Computed values

ScGaO3 [P63cm] | MACE-MPA-0 (machine-learned potential) | formation energy -2.86 eV/atom
Ba2ZnBi2 [Ibam] | BLYP (remark: doubtful: it includes the strain energy of another functional's geometry) | formation energy -0.80 eV/atom
K2O6IBr [R3m] | DFT-LDA (remark: doubtful: it includes the strain energy of another functional's geometry) | formation energy -1.07 eV/atom
Pb6S5Te [C2/m] | r2SCAN meta-GGA | formation energy -0.64 eV/atom
NbNi [P4/mmm] | DFT-LDA (remark: doubtful: it includes the strain energy of another functional's geometry) | formation energy -0.17 eV/atom [lab value: Nb6.5Ni6.5 (alloy, R-3m): formation enthalpy = -293.8 kJ/mol, or -0.2342 eV/atom (calorimetry)]
ZrAg2 [I4/mmm] | PET-OMAD-S (machine-learned potential) | formation energy -0.09 eV/atom
CdSnZn2Te4 [I-4] | PET-OMat-S (machine-learned potential) | formation energy -0.34 eV/atom
Sc5GeTe5 [C2/m] | SG4 (remark: doubtful: it includes the strain energy of another functional's geometry) | formation energy -1.16 eV/atom
Ba3La6Co2Cu [P-31m] | DFT (PBEsol) | formation energy 0.00 eV/atom
ThNAt [P4/nmm] | PET-MAD-S 1.6+D3(BJ) (machine-learned potential) | formation energy -2.04 eV/atom
AlSiO3 [P-31m] | r2SCAN meta-GGA | formation energy -2.82 eV/atom
TiSn2S2Te3Se [Cm] | rev-vdW-DF2 | formation energy -0.47 eV/atom
hexagonal Mn3Ge [P63/mmc] | r2SCAN meta-GGA | formation energy -0.07 eV/atom
H2Al2TeSeO10 [C2] | DFT (PBEsol) | formation energy -1.54 eV/atom
Al7InB2N4As6 [Pm] | DFT (PBEsol) | formation energy -0.36 eV/atom
Sc4PS4 [I4/m] | DFT (PBEsol) | formation energy -1.87 eV/atom